Simulation summary

Compound & Space group & System & experimental value & Theory & Remark & Result \\
\hline
rhombohedral Ni3 Pt1 Sn4 & R3m, No. 160 & - & - & PET-OMat-S (machine-learned potential) & - & formation enthalpy -0.2 eV/atom \\
Fe7Co & Immm & - & - & PBEsol & - & calculated band gap E$_g$ 0.0 eV \\
Si2GeSn & P-4m2 & +1.2% biaxial strain in the (001) plane & - & GFN1-xTB (tight binding) & - & average volume per atom 25 Å³/atom \\
GdN & Fm-3m & - & saturation moment per atom = 3.3 μB (0 K) & PBEsol+U & - & net spin moment 3.5 μB/atom \\
Ta2W3 & Fmmm & +1% uniaxial strain along [100] & - & PET-OMat-S (machine-learned potential) & - & average volume per atom 17 Å³/atom \\
GeBi2Te4 & - & sheet, +1% biaxial strain in its plane & - & PET-OMat-S (machine-learned potential) & without LO-TO splitting & highest optical phonon frequency at Γ 144 cm^-1 \\
orthorhombic MgSiN$_2$ & - & - & - & PBE & - & orientationally averaged effective hole mass (harmonic average) 1.364 m_0 \\
Ta4Mn9Co3 & P-6m2 & - & - & PBE & - & net spin moment 1.2 μB/atom \\
orthorhombic Al3 As2 Sb1 & Imm2, No. 44 & +2% [010] uniaxial strain & - & PBE & - & calculated band gap E$_g$ 1.0 eV \\
tetragonal Co2 Ni1 Si6 & I4/mmm, No. 139 & under biaxial strain of +2.4% in the (001) plane, other dimensions fixed & - & PBE & - & calculated band gap E$_g$ 0.0 eV \\
WMo5 & C2/m & - & - & WC & - & N(E) within ~0.2 eV of E$_F$ 0.587 states/eV per atom \\
monoclinic Cd1 O2 Zn1 & Cm, No. 8 & P1 ordering, 54% unlike pairs & - & HSE06+D3(BJ) & - & calculated band gap E$_g$ 1.6 eV \\
tetragonal Ge & P4$_3$2$_1$2, No. 96 & - & volume = 20.45 Å³/atom (diffraction) & PBE & - & average volume per atom 22 Å³/atom \\
trigonal Mo1 Te4 W1 & P$\bar{3}$m1, No. 164 & - & - & rev-vdW-DF2 & - & D$_{calc}$ 8.605 g/cc; mean nearest-neighbour (NN) spacing 2.734 Å; a-axis length 3.535 Å; cell parameter along the c axis 28.18 Å; mean distance d$_{avg}$ of the 3 nearest atoms from the Te site 2.734 Å \\
arsenopyrite (FeAsS) & - & -4.5% equibiaxial strain in (100) & - & r2SCAN & doubtful & orientationally averaged effective hole mass (harmonic average) 1.637 m_0 \\
monoclinic Ge1 Pt2 Ru2 Si3 & Pm, No. 6 & - & - & PBE & - & formation enthalpy -0.6 eV/atom \\